DFT results

We ran hybrid DFT (HSE06) on tetragonal K5AuO2Se (space group P4/mmm) and found that its calculated smallest valence-to-conduction band gap at the same k-point is 2.717 eV.
When monoclinic AlNbO4 (space group P2/c) is calculated with AM05, the calculated smallest valence-to-conduction band gap at the same k-point is 3.195 eV.
We ran HISS on cubic Ba2TiSnO6 (space group Fm-3m) and found that its calculated smallest valence-to-conduction band gap at the same k-point is 5.358 eV.
When triclinic CuHg2AlTeS3 (space group P1) is calculated with hybrid DFT (HSE06), the calculated smallest valence-to-conduction band gap at the same k-point is 1.200 eV and the hole effective mass (harmonic mean over directions) is 0.330 m₀.
We ran PBEsol0 on Y4Se3O4 (space group Amm2) (remark: doubtful: the k-mesh, or the interpolation on it, may be too coarse) and found that its calculated smallest valence-to-conduction band gap at the same k-point is 2.777 eV.
When tetragonal Ba2ScAgO4 (space group P4/mmm) is calculated with vdW-DF3-opt1, the calculated smallest valence-to-conduction band gap at the same k-point is 2.138 eV.
We ran GW (G0W0@HSE06) on SnPtS2Se2 (space group C2/m) and found that its calculated smallest valence-to-conduction band gap at the same k-point is 2.075 eV.
When anatase TiO2 (space group I41/amd) (+1.6% axial strain in the [001] direction) is calculated with DD-RSH-CAM, the calculated smallest valence-to-conduction band gap at the same k-point is 5.080 eV. In the lab, unstrained TiO2 (anatase, I41/amd) shows a smallest direct gap of 3.5 eV.
When rhombohedral GeSi7 (space group R3m) (constrained to the SnSi7 lattice) is calculated with hybrid DFT (HSE06), the calculated smallest valence-to-conduction band gap at the same k-point is 1.874 eV.
When trigonal AlSnTe3 (space group P-31m) is calculated with optPBE-vdW, the calculated smallest valence-to-conduction band gap at the same k-point is 0.548 eV.
When rhombohedral CsLaO2 (space group R-3m) is calculated with SG4, the calculated smallest valence-to-conduction band gap at the same k-point is 2.507 eV.
We ran LDA (VWN) on MgTe (space group F-43m) (+2.4% biaxial strain in the (001) plane) and found that its calculated smallest valence-to-conduction band gap at the same k-point is 2.021 eV. Measurements on unstrained MgTe (F-43m) find a band gap of 3.5 eV (quoted in the Experimental column of Table 1).
When monoclinic HfZrS4 (space group C2/m) (-1.5% axial strain in the [010] direction) is calculated with HSE06+D3(BJ), the calculated smallest valence-to-conduction band gap at the same k-point is 1.703 eV.
We ran DFT (LDA) on trigonal RbSrTlCl6 (space group P312) and found that its calculated smallest valence-to-conduction band gap at the same k-point is 2.512 eV.
We ran DFT (PBEsol) on monoclinic CsKSn2O3 (space group C2) (constrained to the CsKPb2O3 lattice) and found that its calculated smallest valence-to-conduction band gap at the same k-point is 1.384 eV.
When orthorhombic Ga2Al2As3P (space group Fmm2) is calculated with SCAN, the calculated smallest valence-to-conduction band gap at the same k-point is 1.588 eV.
We ran HISS+SOC on tetragonal NbSbP2O10 (space group P4mm) (+1.6% biaxial strain parallel to (001), zero out-of-plane strain) and found that its calculated smallest valence-to-conduction band gap at the same k-point is 3.926 eV.
We ran hybrid DFT (HSE06) on Mg4SeTe3 (space group R3m) and found that its calculated smallest valence-to-conduction band gap at the same k-point is 2.809 eV.
We ran r²SCANh on rhombohedral CsLuSTe (space group R3m) and found that its calculated smallest valence-to-conduction band gap at the same k-point is 2.578 eV.
When Sr3Al2As4 (space group C2/c) (-0.75% biaxial strain in the (100) plane) is calculated with PBEsol+D3(BJ), the calculated smallest valence-to-conduction band gap at the same k-point is 1.113 eV.
When BeCu2Cl4 (space group I-42m) (at 16 GPa) is calculated with hybrid DFT (HSE06), the calculated smallest valence-to-conduction band gap at the same k-point is 4.598 eV.
We ran GLLB-SC on monoclinic Cd6TeS4Se (space group Cm) and found that its calculated smallest valence-to-conduction band gap at the same k-point is 1.946 eV.
We ran HSEsol+SOC on monoclinic InGaBi2S2 (space group Cm) (remark: doubtful: the differences between the cells may be largely numerical noise or rounding) and found that its calculated smallest valence-to-conduction band gap at the same k-point is 0.427 eV.
When rhombohedral CaCdZn5Se7 (space group R3m) is calculated with DFT (LDA), the calculated smallest valence-to-conduction band gap at the same k-point is 0.878 eV.